Within GGA-PBEsol, In5As3Sb2 in I-4m2 (-2.4% biaxial strain in the (001) plane) is found to have an energy difference ΔE with respect to the unstrained lattice of 7.742 meV/atom and a mean in-plane stress (negative in compression) of -1.719 GPa.
Within SevenNet-0 (machine-learned potential), Zr2SrBaO6 in P4/mmm is found to have an atomic volume of 15.1 A^3/atom.
Within r²SCAN+D3(BJ), ZrSe2 in P63/mmc is found to have a formation energy per atom of -1.41 eV atom⁻¹.
NbTiN2 in P4/mmm (+0.75% biaxial strain in the (001) plane) was studied in PET-MAD-S 1.6 (machine-learned potential), where its energy difference ΔE with respect to the unstrained lattice equals 2.189 meV/atom and its mean in-plane stress (negative in compression) equals 4.495 GPa.
GaP in R-3m (-1% biaxial strain in the (11-20) plane) was studied in r²SCAN+D4 (remark: without LO-TO splitting), where its ω_max(Γ) equals 483 cm^-1. Experiment gives unstrained GaP (zinc blende, F-43m) a highest zone-centre phonon of 367 cm⁻¹ (Raman spectroscopy).
Within GGA-PBE, Ni4As3Bi in Pmm2 (remark: without LO-TO splitting) is found to have an ω_max(Γ) of 270 cm^-1.
Ti2LaLiO6 in I-42m was studied in GGA-PBEsol (remark: doubtful), where its hole effective mass (harmonic mean over directions) equals 2.283 m_0.
Within AM05, Ni2Fe in I4/mmm is found to have an atomic volume of 10.6 A^3/atom.